Calculated properties

BaSr2CaO4 in P4/mmm by r²SCAN+D3(BJ)-ATM -> formation enthalpy -2.9 eV per atom
rhombohedral Sc2InSb in R-3m by DFT-PBEsol -> formation enthalpy -0.6 eV per atom
monoclinic CSi5 in C2/m by DFT-r2SCAN -> formation enthalpy 0.1 eV per atom
tetragonal Na2HgSiTe4 in I-42m by vdW-DF3-opt2 -> formation enthalpy -0.3 eV per atom
SrP in P-6m2 by WC (remark: doubtful: it includes the strain energy of another functional's geometry) -> formation enthalpy -1.0 eV per atom
monoclinic Si7C in Cm by SevenNet-0 (machine-learned potential) -> formation enthalpy 0.2 eV per atom
rhombohedral VB2 in R-3m by PET-OMat-S (machine-learned potential) -> formation enthalpy -0.6 eV per atom [lab value: VB2 (P6/mmm): formation enthalpy = -212 kJ/mol, or -0.733 eV per atom (at 298 K, by solute-solvent drop calorimetry)]
monoclinic Cu4SiGeSe6 in Cm by DFT-PBEsol -> formation enthalpy -0.2 eV per atom
orthorhombic La2PtGa3 in Imm2 by DFT-r2SCAN -> formation enthalpy -0.9 eV per atom
tetragonal NbTa2W3 in P4/mmm by OFR2 (remark: doubtful: it includes the strain energy of another functional's geometry) -> formation enthalpy -0.1 eV per atom
cubic HfTiFe4 in F-43m by DFT-HSE06 (remark: doubtful: it includes the strain energy of another functional's geometry) -> formation enthalpy -0.2 eV per atom
trigonal Ti3TaAl2C2 in P3m1 by PET-OMat-S (machine-learned potential) -> formation enthalpy -0.7 eV per atom
NaLi5TePo2 in Imm2 by DFT-PBEsol -> formation enthalpy -0.9 eV per atom
Cd7Se5Te2 in R3m by PET-OMat-S+D3(BJ) (machine-learned potential) -> formation enthalpy -0.5 eV per atom
monoclinic Li2Al2Se3Te in C2 by DFT-PBEsol -> formation enthalpy -1.0 eV per atom
cubic HfTiMoCu in F-43m by PET-OMat-S (machine-learned potential) -> formation enthalpy -0.1 eV per atom
Pt5InP in P4/mmm by DFT (LDA) (remark: doubtful: it includes the strain energy of another functional's geometry) -> formation enthalpy -0.5 eV per atom
trigonal Cd2Be2SSe3 in P3m1 by PET-OMAD-S (machine-learned potential) -> formation enthalpy -0.6 eV per atom
orthorhombic In2Al2N3Sb in Pmm2 by DFT (LDA) -> formation enthalpy -0.6 eV per atom
orthorhombic La2Al3Si in Pmm2 by DFT-r2SCAN -> formation enthalpy -0.6 eV per atom
cubic ScIrSn in F-43m by DFT-PBEsol -> formation enthalpy -0.7 eV per atom
rhombohedral BaHfF6 in R-3m by DFT (LDA) -> formation enthalpy -4.1 eV per atom
triclinic Pt2S2ClF3 in P1 by r²SCAN+rVV10 -> formation enthalpy -1.0 eV per atom
Zr3CN2 in Immm by DFT (LDA) (remark: doubtful: it includes the strain energy of another functional's geometry) -> formation enthalpy -1.8 eV per atom